Computed values

HSE06 run on Y2Mo3O12 [C2/c] finished: mean atomic volume = 13.5 Å^3/atom [measured: Y2Mo3O12 (P-421m): volume = 16.54 Å³/atom (293 K, diffraction)]
r2SCAN run on Mn2FeRh4Sb [P4/mmm] finished: mean atomic volume = 14.6 Å^3/atom
r2SCAN run on Ge3N4 [I-43d] finished: mean atomic volume = 11.3 Å^3/atom
PBEsol run on NiPtPb3 [Pnma] finished: mean atomic volume = 22.3 Å^3/atom
r2SCAN run on TaPd3 [P63/mmc] finished: mean atomic volume = 15.2 Å^3/atom [measured: TaPd3 (I4/mmm): volume = 15.01 Å³/atom (diffraction)]
r2SCAN+rVV10 run on hexagonal perovskite BaNiO3 finished: mean atomic volume = 13.0 Å^3/atom [measured: volume = 13.20 Å³/atom (diffraction)]
r2SCAN run on CsCa3O [P4mm] finished: mean atomic volume = 44.7 Å^3/atom
r2SCAN+rVV10 run on (CO2)5(BCl3) [R3] finished: mean atomic volume = 18.0 Å^3/atom
r2SCAN run on Co2NiPt [P4/mmm] finished: mean atomic volume = 12.1 Å^3/atom
HSE06 run on BaBON [P21/c] finished: mean atomic volume = 14.9 Å^3/atom
r2SCAN run on BiIn2O3F3 [P2/c] finished: mean atomic volume = 13.9 Å^3/atom
r2SCAN+rVV10 run on Rb3NbTeS3 [Pnma] finished: mean atomic volume = 34.4 Å^3/atom
r2SCAN run on LiHfNiAl [F-43m] finished: mean atomic volume = 14.1 Å^3/atom
r2SCAN run on Cu3Fe2IrO6 [C2/m] finished: mean atomic volume = 11.5 Å^3/atom
r2SCAN run on Sc4InSe6 [Cmcm] finished: mean atomic volume = 23.5 Å^3/atom
r2SCAN run on A-type Y2O3 finished: mean atomic volume = 13.6 Å^3/atom [measured: Y2O3 (Ia-3): volume = 14.91 Å³/atom (diffraction)]
r2SCAN run on KTiAs2 [P63/mmc] finished: mean atomic volume = 24.1 Å^3/atom
r2SCAN run on Mg16AuZr7O32 [P-1] finished: mean atomic volume = 12.9 Å^3/atom
r2SCAN run on HfRh [Pm-3m] finished: mean atomic volume = 17.2 Å^3/atom [measured: volume = 16.80 Å³/atom (diffraction)]
HSE06 run on BiTa3O9 [P21/m] finished: mean atomic volume = 13.0 Å^3/atom
r2SCAN run on Ag2PdCl4 [P4/ncc] finished: mean atomic volume = 23.5 Å^3/atom [measured: Ag2PdCl4 (Cmce): volume = 23.43 Å³/atom (diffraction)]
r2SCAN run on Ti4PbC3 [R-3m] finished: mean atomic volume = 12.8 Å^3/atom
r2SCAN run on W16O47(O2) [P1] finished: mean atomic volume = 13.2 Å^3/atom
r2SCAN+rVV10 run on Y2Pt2O7 [Fd-3m] finished: mean atomic volume = 11.9 Å^3/atom